Calculated properties

hybrid DFT (HSE06) gives Bi4Cu4W7TeO32 [P1] a theoretical band gap in the presence of spin-orbit coupling of 1.91 eV, a crystal density of 7.67 g/cm³ and an energy relative to the most stable decomposition products of 40 meV atom⁻¹. RPBE predicts that the (103) surface of CePt2In6Pb [I4/mmm] has a surface energy γ of 0.61 J/m^2. DFT (r2SCAN) gives barium lanthanum indium oxide (BaLaInO4) [Pca2_1] a shear modulus G of 44 GPa and a Young modulus of 116 GPa. r²SCAN, with the LDA for the positron predicts that the Ti-Ni-Al compound Ti6Ni7Al16 [Fm-3m] has a bulk positron lifetime of 141 ps. r²SCAN+rVV10 gives thallium tantalum sulfide (TlTaS3) [Pnma] a minimum site-exchange energy of two unlike atoms of 2.60 eV. r²SCAN+rVV10 predicts that magnesium zinc tin oxide (MgZnSnO4) [P4_122] has a compression modulus of 160 GPa. Experimentally, Ni3Sn4 (C2/m) has a volume of 17.86 Å³/atom (diffraction). DFT-PBEsol gives the Ni-Sn compound Ni3Sn4 [C2/m] a volume of 17.5 Å³/atom. DFT (r2SCAN) gives the Ba-Mg-Ga compound Ba2Mg16Ga [R3m] a ΔEf of -0.08 eV per atom. DFT (r2SCAN) gives InSbO4 [Cmmm] a magnetic moment per atom of 0.00 Bohr magnetons per atom. DFT (r2SCAN) gives a (1 1 -2) slab of Cr-Ir compound Cr3Ir7 [C2/m] (NM calculation) a work function φ of 5.33 eV. r²SCAN+U gives a KMnPO4·H2O(1 1 0) slab [Pmn2_1] a surface energy γ of 0.45 J/m^2. r²SCAN+rVV10 gives LiSrBS3 [Pnma] a crystal density of 2.80 g/cm³, an energy relative to the most stable decomposition products of -6 meV atom⁻¹ and an atomisation energy per atom of 4.64 eV per atom.